First-principles data

When NaCaAsO₄ (#62) (+3% isotropic strain within the (001) plane) is calculated with B3LYP, the calculated E_gap is 5.6 eV.

When Tm₂Mn₃Sb₃O₁₄ (#12) is calculated with PBE+U, the volume per atom is 12 Å³ per atom.

We ran r²SCAN on Sc2InN3 (P-3m1) (+2% biaxial strain in the (10-10) plane) and found that its lattice parameter c is 15.96 Å, its ρ is 5.623 g/cm³, its nearest-neighbor distance averaged over all atoms is 2.255 Å, its distance from nitrogen to the closest atom in its first coordination shell is 2.238 Å, its distance from nitrogen to the furthest atom in its first coordination sphere is 2.359 Å and its strain perpendicular to the (10-10) plane is -1.024 %.

When Ga₂AlAs₂Sb (#156) (+0.5% [11-20] uniaxial strain) is calculated with GGA-PBEsol, the calculated E_gap is 0.0 eV.

We ran GGA-PBEsol on Ge₃Si₃N₈ (#174) (-1.6% isotropic strain within the (0001) plane) and found that its average electron effective mass is 0.39 m0.

We ran GGA-PBE on Li2CoCl4 (Cmmm) (-3% biaxial strain in the (001) plane) and found that its total magnetic moment per atom is 0.4 μ_B/atom. In experiments on unstrained Li2CoCl4 (Cmmm), the saturation moment per atom is 0.34 μB (powder, in a saturating field, 2.5 K, SQUID magnetisation at 70 kOe).

We ran GGA-PBE on MgTiO₃ (#160) (remark: doubtful: the cell isn't fully relaxed) and found that its hole effective mass (harmonic mean over directions) is 1.509 m0.

We ran rVV10 on Sn4NF4Cl (Cm) and found that its hole effective mass (harmonic mean over directions) is 0.875 m0.

When L12 PtNi3 (Pm-3m) (on the lattice of PtCu3) is calculated with GGA-PBEsol, the compression modulus is 180 GPa.

We ran PBE+D3(BJ) on CuPt-ordered InGaSb₂ and found that its volume per atom is 32 Å³ per atom.

When PrN (#225) is calculated with GGA-PBEsol, the DOS within ~0.2 eV of EF is 3.398 states/eV per atom, the mean Fermi speed is 0.622 10⁵ m/s, the degree of spin polarisation around EF is 93.29 % and the largest local spin magnetic moment μ_spin is 1.678 Bohr magnetons.

When PbTiO3 (Amm2) is calculated with GW (G₀W₀@PBE), the calculated minimum vertical band gap is 4.324 eV.

We ran HSE06@PBE on a two-dimensional structure of MoSSe (biaxial in-plane strain ε = +1.2%) and found that its calculated minimum vertical band gap is 2.110 eV.

When Ta₂O₅ (#65) is calculated with r²SCAN, the distance from oxygen to the furthest atom in its first coordination sphere is 2.208 Å.

We ran r²SCAN on PtGe₃Se₃Te (#123) (-2% [110] uniaxial strain) and found that its strain energy per atom is 2.196 meV/atom and its uniaxial stress (tension positive) is -1.568 GPa.

We ran WC on NbSnBi (#9) (remark: doubtful: it includes the strain energy of another functional's geometry) and found that its ΔEf is -0.1 eV/atom.

When SnGeSi₁₂ (#160) is calculated with GFN1-xTB (tight binding), the volume per atom is 23 Å³ per atom.

When Li2TaNbO6 (C2) is calculated with r²SCAN, the ΔEf is -2.8 eV/atom.

We ran GGA-PBE on MgZnSe₂ (#166) and found that its average electron effective mass is 0.21 m0.

We ran GGA-PBE on Fe₃CoNi₈ (#47) and found that its total magnetic moment per atom is 1.2 μ_B/atom.

When Ti₂Mo₂Ge₃Si₅ (#38) is calculated with GGA-PBEsol, the DOS within ~0.4 eV of EF is 0.451 states/eV per atom.

When HfGeO₄ (#115) is calculated with GGA-PBEsol (remark: doubtful), the nearest-neighbor distance averaged over all atoms is 1.937 Å and the mean distance between the germanium site and the 4 closest atoms is 1.910 Å.

We ran PBE+D3(BJ) on TaNb₃S₄Se₄ (#156) and found that its ΔEf is -1.0 eV/atom.

When RuRh₃Co₂ (#12) (+2.4% isotropic strain within the (001) plane) is calculated with GGA-PBEsol, the distance from ruthenium to the furthest atom in its first coordination sphere is 2.699 Å and the strain perpendicular to the (001) plane is -1.124 %.